Calculated properties

| Formula | Symmetry | Case | Method | Remark | Result | measured |
|---|---|---|---|---|---|---|
| InCd3PAs2 | P-6m2, hexagonal | keeping the Zn3InPAs2 lattice | PBE | - | electronic density of states near the Fermi level (within about 0.2 eV) 0.342 states/eV per atom | - |
| Pb2HfSnO6 | P4/mmm | - | PBEsol | - | CBM effective mass 0.28 mₑ | - |
| W3Ge2Si4 | I4/mmm, tetragonal | (001) plane strained biaxially by +2.25% | PET-OMAD-S (machine-learned potential) | - | mean atomic volume 14.4 Å3/atom | - |
| antiperovskite AlTi3C | - | - | PBEsol | - | mean atomic volume 14.2 Å3/atom | - |
| CdSnO2 | P4mm, tetragonal | at 2 GPa | rev-vdW-DF2 | - | lattice parameter a 3.940 Å; cell parameter along the c axis 13.86 Å; ρ_calc 6.091 g/cm^3; mean distance to the closest neighbouring atom 2.208 Å; min. Cd–1NN distance 2.159 Å; largest Cd–ligand distance in the first coordination shell 2.257 Å | - |
| titanium aluminide | P-6m2, hexagonal | +3% (0001) biaxial strain, out-of-plane dimension fixed | PBE | - | lowest Γ-point phonon frequency excluding acoustic modes (imaginary reported as negative) 172.5 cm-1 | - |
| orthorhombic lutetium nickelate | - | - | PBE+U | - | mean atomic volume 10.5 Å3/atom | LuNiO3 (P21/c): volume = 10.31 Å³/atom (diffraction) |
| ScAuZnO4 | R3m, rhombohedral | - | PBE | - | electronic density of states near the Fermi level (within about 0.2 eV) 0.257 states/eV per atom | - |
| Sn2CuAu | P3m1, trigonal | +2% [0001] uniaxial strain | r²SCAN | - | mean atomic volume 20.9 Å3/atom | - |
| M'-type lutetium tantalate | - | - | PBEsol | - | formation energy per atom -3.32 eV per atom | - |
| Ba2TiPbO6 | P4/mmm | - | PBEsol | - | CBM effective mass 0.30 mₑ | - |
| La3Ni5Ge | Imma | - | PBE | - | net magnetization 0.00 μ_B/atom | - |
| Pb3AgAu | C2, monoclinic | -4.5% strain along [001], no Poisson relaxation | r²SCAN | - | electronic density of states near the Fermi level (within about 0.2 eV) 0.391 states/eV per atom; uniaxial stress σ (positive in tension) -2.699 GPa | - |
| MnMgC2O6 | R-3, rhombohedral | - | PET-OMat-S (machine-learned potential) | - | bulk modulus B 98 GPa | - |
| SrPb3 | Pm-3m | -3% biaxial strain in the (001) plane | r²SCAN | - | ρ_calc 9.670 g/cm^3; mean distance to the closest neighbouring atom 3.435 Å; min. Pb–1NN distance 3.435 Å; largest Pb–ligand distance in the first coordination shell 3.543 Å; out-of-plane strain ε⊥ for the (001) orientation 3.013 % | - |
| GeSb2Te4 | I-4m2 | - | r²SCAN | - | mean atomic volume 31.8 Å3/atom | - |
| GaInHgTe4 | Aem2, orthorhombic | - | PBEsol | - | lattice parameter a 8.651 Å; lattice parameter b 8.610 Å; cell parameter along the c axis 12.28 Å; ρ_calc 6.506 g/cm^3; mean distance to the closest neighbouring atom 2.700 Å | - |
| lithium tantalate | P4/mbm, tetragonal | - | MACE-MPA-0 (machine-learned potential) | - | mean atomic volume 11.7 Å3/atom | LiTaO3 (R3c): volume = 10.57 Å³/atom (293 K, diffraction) |
| AlAgCaLi | F-43m, cubic | at 5 GPa | PBEsol | - | electronic density of states near the Fermi level (within about 0.2 eV) 0.542 states/eV per atom; mean Fermi velocity ⟨vF⟩ 4.612 10⁵ m/s | - |
| TaTiSr2O6 | I4/m, tetragonal | - | MACE-MPA-0 (machine-learned potential) | without LO-TO splitting | top zone-centre optical mode 725 cm-1 | - |
| Ti2SnPbO6 | P4/mmm, tetragonal | - | PBE | - | calculated minimum direct band gap 1.260 eV | - |
| Al4CoPt3 | R3, rhombohedral | - | PET-OMat-S (machine-learned potential) | - | bulk modulus B 175 GPa | - |
| CaTiO3 | Pm-3m | on the lattice of SrTiO3 | HSE03 | - | calculated bandgap 3.07 eV | unstrained CaTiO3 (Pnma): band gap = 3.5 eV (approximate value) |
| Hf2TaSi3C6 | P3m1, trigonal | - | PET-MAD-S 1.6 (machine-learned potential) | - | formation energy per atom -0.20 eV per atom | - |